Calculated properties

intermetallic Ni₅Sn (space group C2/m) / r²SCAN (remark: the magnetic order is undecided) / net magnetic moment μ: 0.29 μ_B/atom
Al₂Mg₂SSe₄ (space group P3m1), carriers: holes / a model fitted to full electron-phonon transport (PBEsol, on bands fitted to HSE06's, with spin-orbit coupling) / highest direction-averaged hole power factor (PF), modeled by a fit to full matrix elements: 2.0 μW/(cm K²)
zircon-type O₄SiZr (110) / r²SCAN / surface energy σ: 1.41 J/m2
intermetallic Ba₂PtZn (0001) (space group R3m) / r²SCAN+rVV10 / surface energy σ: 0.29 J/m2
Ga₂GeSe (space group I-42d) / G0W0@r²SCAN / G0W0 Fermi surface complexity factor for holes: 1.5 / minimum directional hole effective mass (G₀W₀): 0.58 m_e / G0W0 hole effective mass along the heaviest direction: 0.59 m_e / assured Fermi surface complexity factor for holes from G0W0: 1.5 / assured m*_DOS,h (G₀W₀): 0.75 m_e
intermetallic Ti₂Nb₅Mo₄ (space group I4/mmm) / r²SCAN, for the best-conducting or the mean polarisation (remark: above a zero of ε1 at 3.36 eV that is too damped to count) / energy ħω_pl of the lowest plasma resonance (highest-conductivity or mean polarisation): 10.98 eV
calcium nickel aluminum oxide Ca₂NiAlO₅ (space group Ima2) / r²SCAN, from the optical spectrum / ωp,intra: 1.70 eV
β-K2SO4-type Ba₂O₄Si, gap: HSE06, wavelength: 589, thickness: 500 / r²SCAN with independent particles and HSE06's gap, where absorption reaches 1 per μm / photon energy at α = 1 × 10⁴ cm⁻¹: 6.71 eV
CuZn3InS5 (space group P1) / r²SCAN+rVV10 with independent particles and HSE06's gap, at 589 nm / birefringence at 589 nm (if below the direct band gap): 0.037 / sub-direct-gap refractive index n(589 nm): 2.58
Ce3SbAs2 (space group Immm) / r²SCAN+rVV10 / ΔHf: -1.57 eV/atom
Cd17Tl2 (space group R-3m) / Meep, on r²SCAN / wire-grid polarizer extinction ratio at 248 nm: 8.8 dB / 248 nm transmittance as a wire-grid polarizer: 41 %
platinum nitride PtN₂ (space group Pa-3) / r²SCAN / bulk modulus K: 321 GPa; vs measured: bulk modulus = 372 GPa (X-ray equation of state)
intermetallic Li₃Cu₄Al₂ (space group P-3m1) / r²SCAN, from the Fermi surface / mean plasma frequency: 7.53 eV
Y2Be2GeO7 (space group P-421m) / DD-RSH-CAM with spin-orbit coupling / computed excess of the smallest direct bandgap over the fundamental bandgap at the DD-RSH-CAM level: 0.00 eV
copper aluminum selenide CuAl₂Se₄ (space group I-4) / r²SCAN+rVV10 / cell volume per atom: 23.2 A^3/atom
Ga₅P₃Se₃ (space group Cc) / r²SCAN+rVV10 / elastic shear modulus: 39 GPa / Young's modulus of elasticity: 96 GPa